DFT results

1. tetragonal ZnSbAs (P41212, #92): HSE06 theoretical band gap Eg 1.38 eV
2. triclinic V5Na3O14 (P-1, #2): r²SCAN+rVV10 formation energy from the elements -2.51 eV per atom
3. Ir2Sn3 (P-3m1): r2SCAN formation energy from the elements -0.13 eV per atom
4. ZrRuRhGa (F-43m): revTPSS formation energy from the elements -0.80 eV per atom
5. trigonal Gd3O3N (P-31m, #162): r2SCAN (remark: the magnetic order is undecided) largest site-resolved magnetic moment 6.79 Bohr magnetons, μ0M 0.00 T, energetic preference for ferromagnetism over the lowest-lying alternative ordering -4 meV per magnetic atom
6. rhombohedral Sn2CuIr3Ta3NaSb2 (R3m, #160), temperature: 300: HSE06 phonon thermal conductivity along c at 300 K from Boltzmann transport calculations with the HSE06 hybrid functional 2.73 W/(m K)
7. tetragonal CuNaKAsSe4 (I-4, #82): r²SCAN+rVV10 net magnetization 0.00 μ_B/atom
8. rhombohedral ScV2MoC3H (R3m, #160): PBEsol logarithmically averaged phonon energy ħω_log 39.4 meV, London magnetic penetration depth of the defect-free crystal 86 nm, superconducting coherence length in the clean limit 20 nm, relative width of the superconducting gap distribution on the Fermi surface 54 %, product λ⟨ω²⟩ of EPC constant and mean square phonon frequency 2080 meV²
9. rhombohedral Ta3HfO6 (R-3, #148): r2SCAN rigidity modulus 73 GPa, E-modulus 189 GPa
10. orthorhombic Zn5Ba2O7 (Cmc21, #36): r2SCAN εs 12.3
11. rhombohedral Cu9Ni6Mn2Gd2 (R-3m, #166): r2SCAN ρ 8.91 g/cm3, cohesive energy Ec 4.21 eV per atom, Fermi-level density of states 0.538 per eV per atom
12. hafnon (HfSiO4): r²SCAN, quasi-harmonic to first order mean linear thermal expansion coefficient at 300 K from r2SCAN 2.8 ppm/K, mean αL (r²SCAN, 300–1000 K) 3.9 ppm/K, thermodynamic Gruneisen parameter γth at T = 300 K from the r2SCAN meta-GGA 0.76, (∂P/∂T)_V at 300 K (r2SCAN) 1.93 MPa/K; vs measured: linear thermal expansion coefficient 3.6 10⁻⁶/K (298 to 1573 K, XRD)
13. cubic Bi3Na (Pm-3m, #221): r²SCAN+rVV10 compression modulus 47 GPa
14. Na2SnS2F2 (R-3m): r2SCAN rigidity modulus 12 GPa, E-modulus 32 GPa
15. rhombohedral HfMgH4 (R-3m, #166): PBEsol average volume per atom 8.5 A^3/atom
16. monoclinic TiGa4O8 (C2/m, #12): r2SCAN average volume per atom 11.2 A^3/atom
17. orthorhombic SmTl2Cl5 (Pnma, #62), (001) face: r²SCAN+rVV10 E_surf 0.30 J/m²
18. tetragonal Al2Cd4Ba (I4/mmm, #139): r2SCAN average volume per atom 23.9 A^3/atom
19. zinc-blende CoN: r²SCAN+rVV10 compression modulus 206 GPa
20. triclinic V2Ca2O7 (P-1, #2): r2SCAN rigidity modulus 42 GPa, E-modulus 106 GPa
21. orthorhombic MnMgO3 (Pnma, #62): harmonic phonons (r²SCAN+U, with PBEsol+U's Born charges) lowest optical phonon frequency at Γ from r2SCAN+U (negative if imaginary) 85 cm-1, highest Γ-point phonon frequency without LO-TO splitting (r2SCAN+U) 752 cm-1, lowest phonon frequency at cell-doubling wave vectors (r2SCAN+U, negative if imaginary) 106 cm-1, lowest phonon frequency ω_min in r2SCAN+U (negative if imaginary, otherwise set to 0) 0 cm-1, highest r2SCAN+U phonon frequency 775 cm-1, centroid of the r2SCAN+U phonon DOS 407 cm-1
22. WN2 (Fd-3m), (211) surface: r2SCAN (remark: may be polar) E_surf 1.43 J/m²
23. monoclinic V3LuLa2O12 (C2/c, #15): HSE06 theoretical band gap Eg 4.53 eV
24. GaSi4As (P63mc), (10-10) surface: r²SCAN+rVV10 E_surf 1.46 J/m²
25. beta-B2O3, temperature: 300: r2SCAN κL,c(300 K) from DFT (r2SCAN) + phonon BTE 113.49 W/(m K); vs measured: B2O3 (amorphous): thermal conductivity 0.58 W/(m K) (300 K)
26. orthorhombic CsSb (P212121, #19), temperature: 300: Boltzmann equation in PET-MAD, on a structure that the potential relaxed and DFT didn't isotropic average of the lattice thermal conductivity κl at 300 K from MLP-based BTE calculations 0.26 W/(m K), maximum directional lattice thermal conductivity κ_lat at T = 300 K (BTE with MLIP force constants) 0.37 W/(m K), Boltzmann-transport lattice thermal conductivity κl along the poorest-conducting direction at 300 K from a machine-learned force field 0.17 W/(m K), κL,max/κL,min at 300 K (MLIP, BTE) 2.18, average lattice thermal conductivity without isotope scattering at 300 K from the Boltzmann transport equation with a machine-learned interatomic potential 0.26 W/(m K), mean frequency-normalised phonon linewidth at 300 K from MLIP-based Boltzmann transport 4.80 %
27. trigonal PdO2 (P-3m1, #164): r2SCAN electronic contribution to the dielectric constant from r2SCAN 9.26
28. tetragonal Tc3W (P42/mmc, #131), (112) face: r2SCAN work function Φ 4.56 eV
29. orthorhombic PdCu3O4 (Cmmm, #65), temperature: 300: r²SCAN+U relative weight of four-phonon processes in the scattering of heat-conducting phonons at 300 K (r2SCAN+U Boltzmann transport) 7.8 %, MFP above which phonons contribute half of κL at 300 K from the Boltzmann transport equation with r²SCAN+U 125.1 nm, increase in κL for isotopically pure versus natural material at 300 K in r2SCAN+U 4.8 %
30. In2Ti2O7 (Fd-3m): HSE06 theoretical band gap Eg 2.06 eV
31. orthorhombic AlSrH5 (P212121, #19): r²SCAN+rVV10 formation energy from the elements -0.43 eV per atom
32. 2H-MoSe2: G0W0 from r²SCAN (with r²SCAN's spin-orbit coupling added) theoretical direct QP gap (G₀W₀+SOC) 1.70 eV, theoretical energy difference between the lowest direct and fundamental quasiparticle gaps (G₀W₀ including spin–orbit coupling) 0.40 eV